DFT results

[PBE+U] F18 Ge2 Mn1 Tl6 (space group P-3m1): energy of formation = -2.47 eV per atom
[PBE] ordered Sn0.5Ge0.5O2 (space group F-43m): energy of formation = -1.33 eV per atom
[PBEsol] C6 Cr2 Hf1 Ta3 (space group C2), opposite spins on successive (001) layers: density of states within about 0.4 eV of the Fermi level = 0.439 states/eV per atom, largest spin moment on one atom = 1.822 μB, energy relative to the ferromagnetic start = 46.87 meV per Cr atom
[PBE] VWCN (space group Pmm2): lowest optical phonon at the zone centre (negative if imaginary) = 234.1 cm⁻¹
[MACE-MPA-0 (machine-learned potential)] Ga1 O6 Sc3 (space group R3): energy of formation = -3.23 eV per atom
[HSE06@PBE] Ta2O5 (space group Cm), +4.5% uniaxial strain along [001], other dimensions held: calculated smallest direct gap = 4.871 eV [experiment: unstrained Ta2O5 (Amm2): band gap 4.0 eV (powder, diffuse reflectance)]
[PBEsol] Ag1 La3 (space group P63/mmc), P = 2 GPa: density of states within about 0.2 eV of the Fermi level = 1.218 states/eV per atom
[LDA] Nb1 Se3 Sn2 Te3 (space group P3m1): density of states within about 0.2 eV of the Fermi level = 0.594 states/eV per atom
[r2SCAN] Ag3 Ni3 Sn2 (space group P4mm) (remark: doubtful: it includes the strain energy of another functional's geometry): energy of formation = 0.03 eV per atom
[PET-MAD-S 1.6 (machine-learned potential)] C2 N3 Zr5 (space group R-3m), -2.25% equibiaxial strain in (0001): energy relative to the unstrained cell = 17.95 meV/atom, mean in-plane stress, positive in tension = -10.49 GPa
[PET-OMAD-S (machine-learned potential)] Zn2SeTe (space group P3m1), +3% shear strain between [11-20] and [1-100]: energy relative to the unstrained cell = 1.765 meV/atom, shear stress = 0.741 GPa
[PBEsol] Lu3Mn3Ga2Si (space group P-6), -3% biaxial strain in the (0001) plane: volume = 16.7 Å³ per atom [experiment: unstrained Lu3Mn3Ga2Si (P-62m): volume 18.78 Å³/atom (diffraction)]
[PET-OMat-S+D3(BJ) (machine-learned potential)] vacancy-ordered double perovskite rubidium hexabromostannate(IV), +3% equibiaxial strain in (110): volume = 35.6 Å³ per atom
[PBE+D3(BJ)] ordered SnSe1.25S0.75 (space group Cm), +4.5% uniaxial deformation along [001] (remark: doubtful): static permittivity = 17.2
[PBE] HfW2TiO8 (space group Pmmm), -2.4% biaxial strain in the (010) plane: density of states within about 0.4 eV of the Fermi level = 0.561 states/eV per atom, energy relative to the unstrained cell = 23.94 meV/atom, mean in-plane stress, positive in tension = -14.25 GPa
[PBE] high quartz (silicon dioxide), +1% equibiaxial strain in (0001): volume = 14.1 Å³ per atom [experiment: unstrained SiO2 (P6222): volume 13.23 Å³/atom (diffraction)]